L12 Au3Pd by r2SCAN → theoretical E_gap 0.00 eV
Ti3NbN4 (P4/mmm) by PBEsol → C33 683.5 GPa, C44 147.0 GPa, isotropic Poisson ratio (VRH) 0.250, aggregate compressional wave velocity VP 9.392 km s⁻¹, polycrystalline shear wave velocity 5.421 km s⁻¹, Debye temperature from elastic constants 842.1 K
hexagonal H2CdO2, +2% (0001) biaxial strain, out-of-plane dimension fixed by HSE06@PBE → theoretical E_gap 3.16 eV [expt.: H2CdO2 (P-3m1): band gap = 4.45 eV (nanostructure, 40 nm, optical absorption)]
cubic ordered Ba0.75Sr0.25Te (Pm-3m) by PET-OMAD-S (machine-learned potential) → bulk modulus B0 32 GPa
antifluorite K2O by PBEsol → frequency of the lowest Γ-point optical mode (negative values denote imaginary frequencies) 155.6 1/cm, orientation-averaged phonon thermal conductivity at 300 K 3.435 W m⁻¹ K⁻¹, mean phonon thermal conductivity κph at 300 K, excluding phonon-isotope scattering 3.446 W m⁻¹ K⁻¹
trigonal GaBNP (P3m1), (0001)-plane biaxial strain: +3% by PBEsol → unit-cell parameter a 3.275 angstrom, unit cell dimension c 5.317 angstrom, crystallographic density Dx 4.220 g cm⁻³, mean nearest-neighbor separation 1.796 angstrom, shortest P–neighbor distance in the first coordination shell 2.024 angstrom, distance from P to its farthest first-shell neighbor 2.024 angstrom
CaI2 (Pnnm) by TPSS → hole effective mass (harmonic mean over directions) 0.947 m_e
tetragonal Ga2ScYN4 (P4mm), same cell size and shape as YScIn2N4 by PBEsol (remark: doubtful: the gap is so narrow that the bands may be inverted) → conduction-band effective mass 0.12 m_e